Simulation summary

Compound; Symmetry; experiment; Functional; Result
rhombohedral FeCl3; R-3c, No. 167; FeCl3 (R-3): density = 2.9 g/cm³ (given as specific gravity); r2SCAN+U+rVV10; density 3.19 g/cm³
trigonal Cd3PCl3; P-3m1, No. 164; volume = 25.71 Å³/atom (diffraction); HSEsol; volume 25.4 Å³ per atom
monoclinic SrCrP2O7; P21/c, No. 14; volume = 12.87 Å³/atom (293 K, diffraction); r2SCAN+U; volume 12.9 Å³ per atom
orthorhombic BaSrPb; Pnma, No. 62; -; HSE06; volume 42.6 Å³ per atom
orthorhombic InS; Pnnm; -; DD-RSH-CAM with spin-orbit coupling; calculated excess of the least direct gap over the band gap by DD-RSH-CAM 0.59 eV
RbAuCl3; I4/mmm; -; r2SCAN+D3; magnetic moment 0.00 μB per atom
cubic Ba2ZnIrO6; Fm-3m, No. 225; -; r2SCAN; "density 7.87 g/cm³; cohesive energy 4.98 eV/atom"
Ag2S; C2/c; Ag2S (acanthite, P21/c): density = 7.3 g/cm³ (specific gravity); r2SCAN+D4; "density 7.22 g/cm³; states at Fermi level 0.024 per eV per atom"
CoBrCl; Pmm2; -; PBE; calculated least direct gap 0.91 eV
rhombohedral CsSO3F; R3m, No. 160; -; HSE06; calculated band gap 6.83 eV
hexagonal CsPdBr3; P63/mmc, No. 194; -; r2SCAN+rVV10; "lead of parallel spins with both orders on one structure -65.0 meV per magnetic atom; change of the lead of parallel spins for each 1% more volume 4.43 meV per magnetic atom; excess volume of parallel spins over the opposed order 2.09 %; size of the moments with parallel spins over that in the opposed order 1.07; share of the antiparallel order's lead that 1% more volume takes away 6.8 %; lead of the antiparallel order, with both orders on one structure 65 meV per magnetic atom"
orthorhombic K2CaMgP2; Ibam, No. 72; -; HSEsol; magnetic moment 0.00 μB per atom
tetragonal YScCu2Ga; P42/mnm, No. 136; -; r2SCAN; magnetic moment 0.00 μB per atom
tetragonal CeIr4Be4; P42/nmc, No. 137; -; r2SCAN; magnetic moment 0.00 μB per atom
monoclinic Ce2Ti3Ge4; P21/c, No. 14; -; PBE; calculated band gap 0.00 eV
Ac3Au3Sb4; I-43d; -; HSE06; calculated least direct gap 1.02 eV
hexagonal Ta3Fe2Si3C; P63/mcm, No. 193; -; PBE; magnetic moment 0.00 μB per atom
InCrCl3; Cc; -; r2SCAN+U+rVV10; formation energy -1.18 eV per atom
orthorhombic EuPtIn2; Cmcm, No. 63; -; r2SCAN; "density 10.18 g/cm³; energy above competing phases -29 meV/atom; cohesive energy 4.00 eV/atom; states at Fermi level 0.65 per eV per atom"
orthorhombic LaGaO3; Pnma; -; r2SCAN; formation energy -2.97 eV per atom
cubic Lu2SnS4; Fd-3m, No. 227; -; r2SCAN; "density 5.40 g/cm³; energy above competing phases 76 meV/atom; cohesive energy 5.12 eV/atom"
ZrTi5Sb2; P-4m2; -; PBE; volume 18.6 Å³ per atom
Cs2KAsF6; Fm-3m; -; HSE06; volume 20.2 Å³ per atom
tetragonal SrGdMnO4; I4mm, No. 107; -; r2SCAN+U+rVV10; volume 12.7 Å³ per atom